Computed values

orthorhombic BaAgIn₂ (space group Cmcm) by r2SCAN meta-GGA -> interband ε_2 averaged over 800–2500 nm 25
monoclinic ZrNiPd (space group C2/m) by r2SCAN meta-GGA -> interband part of Im ε(ω) at a photon energy of 0.5 eV 62, interband part of Im ε(ω) at a photon energy of 0.75 eV 39, interband part of Im ε(ω) at a photon energy of 1 eV 25, interband part of Im ε(ω) at a photon energy of 1.25 eV 16, interband part of Im ε(ω) at a photon energy of 1.5 eV 13, interband part of Im ε(ω) at a photon energy of 2 eV 13
monoclinic La₂Zn₂Al₃ (space group C2/m) by r2SCAN meta-GGA -> bulk elastic modulus 62 GPa
rhombohedral MgZrN₂ (space group R3̄m) by HSE06 hybrid DFT -> theoretical minimum direct band gap 3.18 eV, theoretical band gap in the presence of spin-orbit coupling 2.03 eV
tetragonal Sr₂Ir₃AgGe₄ (space group P4̄m2) by r2SCAN meta-GGA -> CIE L* 79, a* (CIELAB colour) -1, b* 10, CIELAB chroma C* 10
monoclinic Er₂CuB₄O₁₀ (space group P2₁/c) by r2SCAN meta-GGA -> V/N 8.9 Å³ per atom; vs experiment: volume = 8.94 Å³/atom (diffraction)
hexagonal V₄AlSiC₂ (space group P6̄m2) by r2SCAN meta-GGA -> plasma energy 3.87 eV, root-mean-square Fermi velocity 3.89 ×10⁵ m/s, resistivity–mean free path product (ρλ) 14.2 ×10⁻¹⁶ Ω m², ħω_p,min 1.44 eV, ħω_p (max) 4.62 eV, product of bulk resistivity and mean free path (ρ_0λ) along the optimal axis 10.3 ×10⁻¹⁶ Ω m²
tetragonal Fe₅Al₃B₂ (space group P4/mbm) by r2SCAN meta-GGA -> electronic DOS at the Fermi energy 0.43 per eV per atom
monoclinic BaCdPuO₅ (space group C2/c) by r²SCAN+U -> average Ba Bader charge 1.63 e, average Cd Bader charge 1.29 e, average Pu Bader charge 2.69 e, average O Bader charge -1.12 e
Ag6TaNbTe8 (space group P-4m2) by r²SCAN+rVV10 -> B/G ratio 2.11, longitudinal speed of sound 2.43 km/s, transverse elastic wave velocity v_t 1.31 km/s, average speed of sound 1.46 km/s, Debye temp. 137 K, minimum lattice contribution to the thermal conductivity 0.28 W m⁻¹ K⁻¹
tetragonal U₂Ir₂In (space group P4/mbm) by r2SCAN meta-GGA -> V/N 21.2 Å³ per atom
triclinic C₆H₅BKN₃ (space group P1̄) by r²SCAN+rVV10 -> average K Bader charge 0.89 e, average B Bader charge 2.04 e, average C Bader charge 0.18 e, average N Bader charge -1.39 e, average H Bader charge 0.03 e
orthorhombic La₃Rh₆Ge₅ (space group Pmmn) by r2SCAN meta-GGA -> per-atom electron population of the occupied La(5d) states 2.1, barycentre of the filled part of the La 5d band referenced to the Fermi energy -2.75 eV, per-atom electron population of the occupied La(4f) states 0.2, barycentre of the filled part of the La 4f band referenced to the Fermi energy -1.96 eV, per-atom electron population of the occupied Rh(4d) states 8.3, barycentre of the filled part of the Rh 4d band referenced to the Fermi energy -2.73 eV
orthorhombic BaTeSe (space group Imm2) by r²SCAN+rVV10 -> V/N 35.2 Å³ per atom
Cs(NH3)NH2 (space group Pnma) by r2SCAN meta-GGA -> average Bader volume per Cs atom 35.7 Å³, average Bader volume per N atom 19.3 Å³, average Bader volume per H atom 4.5 Å³
orthorhombic UReC₂ (space group Pnma) by r2SCAN meta-GGA -> local magnetic moment on U 0.94 μB